Calculated properties

Formula & Symmetry & System & measured & Method & Remark & Result \\
\hline
ordered Ba0.5Sr0.5Sn0.75Si1.25 & Cm & - & - & PBE+SOC & - & mean density of states in a window of roughly ±0.4 eV centred on E_F 0.212 states/eV per atom \\
TiTa2 & P-3m1 & - & - & PBEsol & - & density 13.14 g/cm^3; ⟨d_NN⟩ 2.795 angstrom; lattice parameter along the a axis 4.600 angstrom; c 2.826 angstrom; Ti-site bond length averaged over the 8 nearest neighbours 2.836 angstrom \\
HfSiO4 & P21 & - & HfSiO4 (hafnon (zircon structure), I41/amd): formation enthalpy = -2050.6 kJ/mol, or -3.5422 eV/atom (298 K, drop solution calorimetry) & PBEsol & - & E_f -3.0 eV atom⁻¹ \\
Cu2BiSbS4 & P2_1/m & - & - & PET-OMat-S+D3(BJ) (machine-learned potential) & - & Hill shear modulus 25.87 GPa; isotropic Young's modulus in the Voigt–Reuss–Hill (VRH) scheme 68.10 GPa; VRH Poisson's ratio 0.316; longitudinal wave speed c_L in a polycrystal 4.042 km s⁻¹; polycrystalline transverse sound velocity 2.096 km s⁻¹; elastic Debye temperature θ_D 254.6 K \\
ordered PbZr0.5Ti0.5O3 & P4mm & -3% (001) biaxial strain & - & SevenNet-l3i5+D3(BJ) (machine-learned potential) & - & mean atomic volume 14 Å³/atom \\
InGaAlP3 & Cm & under 2 GPa & - & PBEsol+D3(BJ) & - & mean atomic volume 21 Å³/atom \\
Nb2VN3 & C2/m & (001) biaxial strain, ε_∥ = +3%, ε_⊥ = 0 & - & r2SCAN & - & ⟨d_NN⟩ 2.152 angstrom; distance from niobium to the closest atom in its first coordination shell 2.108 angstrom; maximum first-shell bond length around niobium 2.255 angstrom \\
Sc4AlInN6 & Pm & - & - & r2SCAN & doubtful: it includes the strain energy of another functional's geometry & E_f -1.6 eV atom⁻¹ \\
α-aluminum oxide & R-3c & - & highest zone-centre phonon = 751 cm⁻¹ (corundum, ceramic, Raman backscattering) & PBEsol & without LO-TO splitting & ω_max(Γ) 734 cm-1 \\
ordered Mg0.25Cd0.375Hg0.375Se & P222 & - & - & PET-OMAD-S+D3(BJ) (machine-learned potential) & without LO-TO splitting & ω_max(Γ) 301 cm-1 \\
niobium phosphide & I4_1md & under 2 GPa & NbP (non-centrosymmetric body-centred tetragonal (NbAs type), I41md) at ambient pressure: highest zone-centre phonon = 389.2 cm⁻¹ (single crystal, 300 K, polarized micro-Raman) & PBEsol & without LO-TO splitting & ω_max(Γ) 396 cm-1 \\
BeHg3Zn2Se6 & Cm & - & - & PET-MAD-S 1.6+D3(BJ) (machine-learned potential) & - & Hill shear modulus 20.40 GPa; isotropic Young's modulus in the Voigt–Reuss–Hill (VRH) scheme 54.55 GPa; VRH Poisson's ratio 0.337; longitudinal wave speed c_L in a polycrystal 3.485 km s⁻¹; polycrystalline transverse sound velocity 1.729 km s⁻¹; elastic Debye temperature θ_D 198.5 K \\
LaTiSi & I4_1md & - & - & MACE-MPA-0 (machine-learned potential) & - & C44 27.63 GPa; VRH Poisson's ratio 0.355; longitudinal wave speed c_L in a polycrystal 4.561 km s⁻¹; polycrystalline transverse sound velocity 2.164 km s⁻¹; elastic Debye temperature θ_D 251.5 K \\
3C-gallium phosphide & - & +1% [110] uniaxial strain & unstrained GaP (F-43m): electron mass = 0.35 m_e (298 K) & PBE+D3 & doubtful & electron band mass 0.32 m₀ \\
ordered Sc0.25Ga0.25Al0.5N & P3m1 & -0.5% (0001) biaxial strain & - & PBEsol & - & mean atomic volume 12 Å³/atom \\
Al3N2P & P3m1 & - & - & PBEsol & - & mean density of states in a window of roughly ±0.4 eV centred on E_F 0.080 states/eV per atom \\
IrCo2Al & P4/mmm & - & - & PBE & - & minimum optical phonon frequency ω_min at the Γ point (imaginary modes negative) 150.3 cm-1 \\
rocksalt silver chloride & Fm-3m & - & volume = 21.33 Å³/atom (diffraction) & PBE & - & mean atomic volume 22 Å³/atom \\
CsCl-type RuSi & Pm-3m & -1% biaxial strain in the (001) plane & - & PBEsol & - & mean density of states in a window of roughly ±0.2 eV centred on E_F 0.113 states/eV per atom; elastic strain energy 4.900 meV per atom; average in-plane stress (σ_xx + σ_yy)/2 (tensile > 0) -6.090 GPa \\
TaW2MoSe8 & Pmm2 & - & - & r2SCAN & - & mean density of states in a window of roughly ±0.4 eV centred on E_F 0.304 states/eV per atom \\
RuCoNiSi6 & I4mm & - & - & PET-OMat-S (machine-learned potential) & - & E_f -0.4 eV atom⁻¹ \\
GdB2C2 & P4/mbm & - & - & PET-OMat-S (machine-learned potential) & - & E_f -0.5 eV atom⁻¹ \\
Mo2CoNi & Pmmm & - & - & PBE & - & mean density of states in a window of roughly ±0.2 eV centred on E_F 0.759 states/eV per atom \\
zinc-blende CdTe & F-43m & - & band gap = 1.45 eV (bulk) & GW (G₀W₀@PBE) & - & calculated bandgap 1.3 eV \\
silica & Pccn & +0.8% (100) biaxial strain & - & Tersoff (force field) & - & elastic strain energy 0.763 meV per atom; average in-plane stress (σ_xx + σ_yy)/2 (tensile > 0) 1.023 GPa \\
ordered Ge0.5Si0.5O2 & C222_1 & - & - & RPBE & - & mean atomic volume 15 Å³/atom \\
NbSiC2 & P6_3mc & under 4 GPa & - & PBE & - & mean atomic volume 12 Å³/atom \\
magnesium sulfide & P6_3mc & - & MgS (Fm-3m): volume = 17.61 Å³/atom (diffraction) & MACE-MPA-0 (machine-learned potential) & - & mean atomic volume 23 Å³/atom \\
KYS2 & R-3m & - & KYS2 (R-3m): band gap = 4.01 eV (doped, band edge in photoluminescence excitation) & PBEsol & - & calculated bandgap 2.2 eV \\
ordered Si0.5Ge0.5 & P6_3/mmc & - & - & PET-OMAD-S (machine-learned potential) & - & mean atomic volume 18 Å³/atom \\
Sc5AlN6 & R32 & - & - & PET-OMAD-S (machine-learned potential) & - & Hill shear modulus 76.06 GPa; isotropic Young's modulus in the Voigt–Reuss–Hill (VRH) scheme 198.1 GPa; VRH Poisson's ratio 0.302; longitudinal wave speed c_L in a polycrystal 8.529 km s⁻¹; polycrystalline transverse sound velocity 4.543 km s⁻¹; elastic Debye temperature θ_D 649.2 K \\
oP10-iron tetraboride & - & - & - & r2SCAN & - & mean density of states in a window of roughly ±0.2 eV centred on E_F 0.307 states/eV per atom \\